(S8)3(AsI3) (R3m): calculated and measured properties

### Volume
| source | value | notes |
|---|---|---|
| measured | 27.84 Å³/atom | diffraction |
| DFT-r2SCAN | 29.92 Å³/atom | calculated |
| r2SCAN+D4 | 27.8 Å³/atom | calculated |
| r2SCAN+rVV10 | 27.13 Å³/atom | calculated |

### Band gap
| source | value | notes |
|---|---|---|
| measured | 2.31 eV | - |
| r2SCAN+rVV10 | 2.18 eV | calculated |
| DFT-r2SCAN | 2.25 eV | calculated |
| r2SCAN+D4 | 2.20 eV | calculated |
| DFT-HSE06 | 2.87 eV | calculated |